First-principles data

monoclinic CaK2I4 (space group C2/m, no. 12) / r²SCAN / bulk modulus: 12 GPa
rhombohedral zirconium diselenide (space group R-3m, no. 166) / rev-vdW-DF2 / formation energy: -1.4 eV per atom
orthorhombic MgTi2O4 (space group Cmcm, no. 63), (001) biaxial strain, ε = +3% / MS-B86bl / density of states within about 0.4 eV of the Fermi level: 0.456 states/eV per atom
MgCu2O3 (space group Pmmn), +0.5% uniaxial strain along [100] / r²SCAN / lattice constant a: 4.047 Å / lattice constant b: 9.315 Å / lattice constant c: 3.157 Å / density: 5.564 g/cm³ / mean distance to the nearest neighbour: 1.934 Å / shortest distance from Cu to its first shell of neighbours: 1.902 Å [experiment: MgCu2O3 (Pmmn): a = 4, b = 9.35, c = 3.19 Å (diffraction, on the paper's own axes)]
orthorhombic ZrRu3N4 (space group Cmmm, no. 65) / r²SCAN / longest distance from Ru to its first shell of neighbours: 2.190 Å
cubic carbon diselenide (space group Pa-3, no. 205), P = 2 GPa / GW (G₀W₀@PBE) / computed band gap: 3.5 eV
LiFeI4 (space group P2/m), spins ferromagnetic / r²SCAN+rVV10 / volume: 32 Å³ per atom
orthorhombic Hf3TaSiGe (space group Ama2, no. 40) / optB86b-vdW / density of states within about 0.4 eV of the Fermi level: 0.421 states/eV per atom
Ca3P2 (space group P63/mmc) / GGA-PBEsol / computed band gap: 1.5 eV
hexagonal ZrNi7 (space group P-6m2, no. 187) / r²SCAN / net magnetic moment: 0.3 μB per atom
hexagonal Ta4AuHgC2 (space group P-6m2, no. 187) / MS-B86bl / volume: 15 Å³ per atom
cubic SrMnIn3 (space group Pm-3m, no. 221), ε_[001] = -1%, uniaxial / r²SCAN / volume: 27 Å³ per atom
Tl6WO12 (space group R-3) / GGA-PBEsol / volume: 14 Å³ per atom
monoclinic C4HClN2S2 (space group P21/c, no. 14), P = 0.5 GPa / HSE06+D3(BJ) / computed smallest direct gap: 2.382 eV
cubic Ni4CuIn (space group F-43m, no. 216) / MACE-MPA-0 (machine-learned potential) / longitudinal speed of sound in a polycrystal: 4.941 km/s / transverse speed of sound in a polycrystal: 2.420 km/s / elastic Debye temperature: 346.4 K
PtCo3Ni (space group R3m) / GGA-PBEsol / lattice constant a: 2.572 Å / lattice constant c: 30.52 Å / density: 12.27 g/cm³ / mean distance to the nearest neighbour: 2.459 Å / shortest distance from Ni to its first shell of neighbours: 2.434 Å / longest distance from Ni to its first shell of neighbours: 2.649 Å